Computed values

r2SCAN predicts that HfTiO4 (P-4m2) (remark: doubtful) has a hole mass (harmonic mean over directions) of 1.227 m_e. SevenNet-l3i5 (machine-learned potential) predicts that HfSnO₄ (P4̄m2) has a volume of 11.7 Å³ per atom. r2SCAN gives W₂Si₃Ge (Amm2) (+2.4% equibiaxial strain in (001)) a lattice constant a of 4.695 Å, a lattice constant b of 4.695 Å, a lattice constant c of 7.835 Å, a density of 10.09 g/cm³, a mean distance to the nearest neighbour of 2.585 Å and a shortest distance from Si to its first shell of neighbours of 2.550 Å. Buckingham (force field) predicts that rutile TiO₂ (P4₂/mnm) (+0.75% equibiaxial strain in (001)) has a lowest optical phonon at the zone centre (negative if imaginary) of 155.8 cm⁻¹. PBE predicts that a 2D sheet of MoS₂ has an electron affinity of 4.32 eV. PET-OMAD-S (machine-learned potential) gives CuAu-type InGaP₂ a lowest optical phonon at the zone centre (negative if imaginary) of 71.15 cm⁻¹. PBE gives Nb5CN4 (P-6m2) (at 12 GPa) a density of states within about 0.2 eV of the Fermi level of 0.280 states/eV per atom. PBE gives KLaZr2O6 (Pmma) a longest distance from O to its first shell of neighbours of 2.391 Å. TPSS predicts that Sn₂Ge₅C (P3m1) (remark: doubtful: it includes the strain energy of another functional's geometry) has a formation energy of 0.45 eV per atom. LDA predicts that Ga₃Al₂PAs₄ (R3m) has a calculated smallest direct gap of 0.758 eV. PBE predicts that δ-HfN has a density of states within about 0.2 eV of the Fermi level of 0.314 states/eV per atom, a mean Fermi velocity of 10.65 10⁵ m/s, a shear modulus (Hill average) of 155.0 GPa, a Young's modulus (Hill average) of 390.8 GPa, an elastic constant C11 of 593.0 GPa and an elastic constant C12 of 112.0 GPa. When it is measured, the shear modulus is 141 GPa (isotropic average), the Young's modulus is 420 GPa (ceramic, 298 K, 5% porosity), the C11 is 679 GPa (295 K, neutron scattering) and the C12 is 119 GPa (295 K, neutron scattering). PBEsol predicts that InGa₄YN₆ (P3m1) (-1.5% equibiaxial strain in (0001)) has a volume of 12.8 Å³ per atom.